{"formula": "CrB-type NiB", "xc": "PET-MAD-S 1.6 (machine-learned potential)", "volume [Å³/atom]": 7.9, "experiment": "volume = 8.02 Å³/atom (diffraction)"}
{"formula": "B1 KH", "xc": "PET-OMAD-S (machine-learned potential)", "shear modulus (Hill average) [GPa]": 10.78, "Young's modulus (Hill average) [GPa]": 25.77, "elastic constant C11 [GPa]": 30.99, "elastic constant C12 [GPa]": 5.65, "elastic constant C44 [GPa]": 9.67, "Poisson's ratio (Hill average)": 0.195}
{"formula": "CuInTe2", "sg": "I-42d", "case": "at 1.5 GPa", "xc": "PET-OMAD-S (machine-learned potential)", "shear modulus (Hill average) [GPa]": 17.80, "Young's modulus (Hill average) [GPa]": 48.30, "elastic constant C11 [GPa]": 69.55, "elastic constant C12 [GPa]": 49.24, "elastic constant C13 [GPa]": 49.22, "elastic constant C33 [GPa]": 70.14, "experiment": "CuInTe2 (chalcopyrite, I-42d) at ambient pressure: Young's modulus = 64 GPa (ultrasound)"}
{"formula": "MgGeN2", "sg": "R-3m", "case": "+1.5% biaxial strain in the (0001) plane", "xc": "PET-MAD-S 1.6+D3(BJ) (machine-learned potential)", "volume [Å³/atom]": 9.5}